Calculated properties

| formula | symmetry | system | lab value | method | remark | highest-frequency Γ mode without LO–TO splitting [cm-1] |
|---|---|---|---|---|---|---|
| LaSnScTiO6 | F-43m | - | - | SevenNet-0 (machine-learned potential) | without LO-TO splitting | 817 |
| wurtzite CdS | P6_3mc, no. 186 | under biaxial strain of +1% in the (10-10) plane | CdS (F-43m): highest zone-centre phonon = 246 cm⁻¹ (film, 4.1 nm, 100 K, in situ resonant Raman) | SevenNet-l3i5+D3(BJ) (machine-learned potential) | without LO-TO splitting | 283 |